DFT results

| formula | space group | theory | volume [Å^3/atom] | experiment |
|---|---|---|---|---|
| Zr3SnO8 | P-43m, cubic | Hartree-Fock | 11.3 | - |
| TiTe2 | R-3m, rhombohedral | rVV10 | 28.8 | TiTe2 (P-3m1): volume 26.76 Å³/atom (diffraction) |
| MoCoGe4 | Pmc2_1, orthorhombic | r2SCAN | 14.8 | - |
| CuAgIn2Sn2Se8 | Imm2, orthorhombic | PBEsol | 24.6 | - |
| ordered Rb0.5Li0.5Cl | Cmcm, orthorhombic | HSE06 | 27.3 | - |
| PbCd3Se2TeS | Fmm2, orthorhombic | PBEsol | 31.0 | - |
| rock-salt ScSe | - | PET-OMat-S (machine-learned potential) | 20.6 | volume 20.09 Å³/atom (diffraction) |
| Pb5CdS6 | C2/m, monoclinic | r2SCAN | 25.6 | - |